First-principles data

When Ba₇NiIr₈F₄₈ (space group P1, No. 1) is calculated with r2SCAN meta-GGA (remark: the magnetic order is undecided), the max. atomic moment is 1.68 μ_B, the magnetization is 0.13 T and the energy of the lowest non-ferromagnetic order relative to the ferromagnetic state is 0.0 meV per magnetic atom.

We ran r2SCAN meta-GGA on ZnAlCrS₄ (space group P3m1, No. 156) (remark: the magnetic order is undecided) and found that its max. atomic moment is 2.85 μ_B, its magnetization is 0.26 T and its energy of the lowest non-ferromagnetic order relative to the ferromagnetic state is 0.0 meV per magnetic atom.

We ran r2SCAN meta-GGA on Ir₂TiAl (space group I4/mmm, No. 139) (remark: the magnetic order is undecided) and found that its max. atomic moment is 0.31 μ_B, its magnetization is 0.16 T, its magnitude of the spin polarization at the Fermi level is 0.00 % and its energy of the lowest non-ferromagnetic order relative to the ferromagnetic state is 4 meV per magnetic atom.

When V₃Ag (space group P4/nmm, No. 129) is calculated with r2SCAN meta-GGA, the max. atomic moment is 1.71 μ_B, the magnetization is 0.00 T, the magnitude of the spin polarization at the Fermi level is 0.00 % and the energy of the lowest non-ferromagnetic order relative to the ferromagnetic state is -57 meV per magnetic atom.

When Mg₄MnTaN₆ (space group Cm, No. 8) is calculated with r2SCAN meta-GGA, the max. atomic moment is 1.57 μ_B, the magnetization is 0.16 T and the energy of the lowest non-ferromagnetic order relative to the ferromagnetic state is 2 meV per magnetic atom.

We ran HSE06 hybrid DFT on CaV4O9 (space group P4/n) and found that its max. atomic moment is 0.69 μ_B, its magnetization is 0.00 T and its energy of the lowest non-ferromagnetic order relative to the ferromagnetic state is -8 meV per magnetic atom.

We ran r2SCAN meta-GGA on Ba₁₁Ir₄O₂₄ (space group I4₁/a, No. 88) (remark: the magnetic order is undecided) and found that its max. atomic moment is 1.11 μ_B, its magnetization is 0.00 T and its energy of the lowest non-ferromagnetic order relative to the ferromagnetic state is -11 meV per magnetic atom.

When Cs₃Mo₂O₈ (space group C2/c, No. 15) is calculated with r2SCAN+U (remark: the magnetic order is undecided), the max. atomic moment is 0.43 μ_B, the magnetization is 0.04 T and the energy of the lowest non-ferromagnetic order relative to the ferromagnetic state is 0.0 meV per magnetic atom.

We ran r2SCAN meta-GGA on MnCo₃ (space group Fm3̄m, No. 225) and found that its max. atomic moment is 3.36 μ_B, its magnetization is 2.30 T, its magnitude of the spin polarization at the Fermi level is 55 % and its energy of the lowest non-ferromagnetic order relative to the ferromagnetic state is 200 meV per magnetic atom. Measurements on Co0.75Mn0.25 (alloy, Fm-3m) find an ordered moment of 0.6 μB (for Co, average moment) and a saturation moment per atom of 0.5 μB (magnetisation).

When Mg₁₂FeO₁₃ (space group R3̄, No. 148) is calculated with r2SCAN+U (remark: the magnetic order is undecided), the max. atomic moment is 3.44 μ_B, the magnetization is 0.19 T and the energy of the lowest non-ferromagnetic order relative to the ferromagnetic state is -1 meV per magnetic atom.

We ran r2SCAN meta-GGA on Ca₅Si₃ (space group P6₃/mcm, No. 193) (remark: the magnetic order is undecided) and found that its max. atomic moment is 0.13 μ_B, its magnetization is 0.02 T, its magnitude of the spin polarization at the Fermi level is 0.00 % and its energy of the lowest non-ferromagnetic order relative to the ferromagnetic state is 5 meV per magnetic atom.

When pyrochlore Tl₂Rh₂O₇ is calculated with r2SCAN meta-GGA, the max. atomic moment is 0.50 μ_B, the magnetization is 0.18 T, the magnitude of the spin polarization at the Fermi level is 100 % and the energy of the lowest non-ferromagnetic order relative to the ferromagnetic state is 31 meV per magnetic atom.

We ran r2SCAN+U on Li₃Mn₄O₈ (space group P4₃2₁2, No. 96) and found that its max. atomic moment is 3.30 μ_B and its magnetization is 0.00 T.

We ran r2SCAN meta-GGA on Mg₂RuRh (space group I4/mmm, No. 139) and found that its max. atomic moment is 0.94 μ_B, its magnetization is 0.23 T, its magnitude of the spin polarization at the Fermi level is 46 % and its energy of the lowest non-ferromagnetic order relative to the ferromagnetic state is 7 meV per magnetic atom.

When SrRuO3 (space group Cmcm) is calculated with r2SCAN meta-GGA, the max. atomic moment is 0.84 μ_B, the magnetization is 0.00 T and the energy of the lowest non-ferromagnetic order relative to the ferromagnetic state is -107 meV per magnetic atom. Experimentally, SrRuO3 (Pnma) has an ordered moment of 1.4 μB (for Ru, neutron powder diffraction). Experimentally, SrRuO3 (orthorhombic, Pnma) has a saturation magnetisation of 0.25 T (0 K).

We ran r2SCAN+U on Li₂Al₂VO₅ (space group C2/m, No. 12) and found that its max. atomic moment is 2.14 μ_B, its magnetization is 0.00 T and its energy of the lowest non-ferromagnetic order relative to the ferromagnetic state is -230 meV per magnetic atom.

When NiRh (space group I4₁/amd, No. 141) is calculated with r2SCAN meta-GGA, the max. atomic moment is 0.96 μ_B, the magnetization is 0.78 T, the magnitude of the spin polarization at the Fermi level is 18 % and the energy of the lowest non-ferromagnetic order relative to the ferromagnetic state is 13 meV per magnetic atom.

When Ga₁₅MoN₁₆ (space group Cm, No. 8) is calculated with r2SCAN meta-GGA, the max. atomic moment is 1.39 μ_B and the magnetization is 0.09 T.

When RbLi₂Mn₃SbAs₂ (space group P4/nmm, No. 129) is calculated with r2SCAN meta-GGA, the max. atomic moment is 4.17 μ_B, the magnetization is 0.00 T and the energy of the lowest non-ferromagnetic order relative to the ferromagnetic state is -348 meV per magnetic atom.

When CrPaO₅ (space group Pbcm, No. 57) is calculated with r2SCAN meta-GGA, the max. atomic moment is 0.76 μ_B, the magnetization is 0.00 T and the energy of the lowest non-ferromagnetic order relative to the ferromagnetic state is -2 meV per magnetic atom.

When Fe2AlB2 (space group P4/mbm) is calculated with r2SCAN meta-GGA, the max. atomic moment is 1.57 μ_B, the magnetization is 0.79 T, the magnitude of the spin polarization at the Fermi level is 81 % and the energy of the lowest non-ferromagnetic order relative to the ferromagnetic state is 67 meV per magnetic atom. As measured, Fe2AlB2 (Cmmm) has a saturation moment per atom of 0.48 μB (2 K, saturation magnetisation). As measured, Fe2AlB2 (Cmmm) has an ordered moment of 1.19 μB (powder, for Fe, 2 K, saturation magnetization per Fe atom).

When Sc₁₄Hf₃Zn₃₁ (space group P3m1, No. 156) is calculated with r2SCAN meta-GGA (remark: the magnetic order is undecided), the max. atomic moment is 0.13 μ_B, the magnetization is 0.02 T and the magnitude of the spin polarization at the Fermi level is 1 %.

When Li7Ru6O18 (space group C2/m) is calculated with r2SCAN meta-GGA, the max. atomic moment is 1.44 μ_B, the magnetization is 0.00 T and the energy of the lowest non-ferromagnetic order relative to the ferromagnetic state is -109 meV per magnetic atom.

When MnGeO3 (space group C2/c) is calculated with HSE06 hybrid DFT, the max. atomic moment is 4.24 μ_B, the magnetization is 0.00 T and the energy of the lowest non-ferromagnetic order relative to the ferromagnetic state is -21 meV per magnetic atom. In experiments on MnGeO3 (C2/c), the ordered moment is 4.29 μB (for Mn, 4 K, neutron powder diffraction).